Computed values

MnOsSi₂ (manganese osmium silicide) [P2₁]
functional: PBEsol+DMFT
largest lasting moment of a d shell in the paramagnet: 1.117 μB
largest instantaneous moment of a d shell: 2.170 μB
mass enhancement of the quasiparticles: 2.075

C₈H₇Cl₄N₂O₂ [P2₁/m], pressurized to 4.5 GPa
functional: vdW-DF3-opt2
density of states within about 0.4 eV of the Fermi level: 0.037 states/eV per atom

ordered LaLiSi₀.₂₅Ge₀.₇₅ [C2]
functional: PET-MAD-S 1.6 (machine-learned potential)
shear modulus (Hill average): 23.83 GPa
Young's modulus (Hill average): 61.66 GPa
Poisson's ratio (Hill average): 0.294
longitudinal speed of sound in a polycrystal: 4.073 km/s
transverse speed of sound in a polycrystal: 2.200 km/s
elastic Debye temperature: 255.9 K

CO₂ [P4₂/mnm]
functional: DFT-LDA
volume: 12.3 Å³/atom
measured: CO2 (Pa-3): volume 14.82 Å³/atom (150 K, diffraction)

Sc₆ZrSnO₂ (scandium zirconium tin oxide) [Cm]
functional: r2SCAN meta-GGA
formation energy: -1.44 eV/atom

K₂Te₅ (potassium telluride) [C2/m]
functional: DFT-LDA
remark: doubtful: it includes the strain energy of another functional's geometry
formation energy: -0.49 eV/atom

Sc3SnO2 [P63/mmc]
functional: DFT-LDA
volume: 14.0 Å³/atom

KInBr₃ (potassium indium bromide) [R3]
functional: r2SCAN meta-GGA
volume: 36.6 Å³/atom

Sn₂Cd₃SSe₄ [R3m]
functional: DFT (PBEsol)
formation energy: -0.39 eV/atom

PdNiInSn [P4mm], -1.2% uniaxial strain along [001]
functional: PET-MAD-S 1.6 (machine-learned potential)
volume: 17.5 Å³/atom

Y₄BiS₃ (yttrium bismuth sulfide) [I4/mmm]
functional: r2SCAN meta-GGA
computed band gap: 0.00 eV

Ba2CoNbO6 [Fm-3m]
functional: HSE06 hybrid DFT
remark: doubtful: two programs disagree under PBEsol
computed smallest direct gap: 3.291 eV

SnGe [P63mc]
functional: DFT (PBEsol)
density of states within about 0.2 eV of the Fermi level: 0.040 states/eV per atom
shear modulus (Hill average): 31.82 GPa
Young's modulus (Hill average): 79.56 GPa
energy relative to the P21 structure: -46.32 meV/atom
Poisson's ratio (Hill average): 0.250
Vickers hardness (empirical estimate): 4.805 GPa

WCo7 [Fm-3m], on the lattice of WCu7
functional: r2SCAN meta-GGA
density of states within about 0.2 eV of the Fermi level: 0.842 states/eV per atom
spin polarisation near the Fermi level: 14.75 %
largest spin moment on one atom: 2.032 μB

Ge3Si6C5 [R3m], at 3 GPa
functional: DFT-LDA
density of states within about 0.4 eV of the Fermi level: 0.249 states/eV per atom

SnHf₄S₆Se₄ [P3m1], pressurized to 0.5 GPa
functional: HSE06 hybrid DFT
computed smallest direct gap: 2.078 eV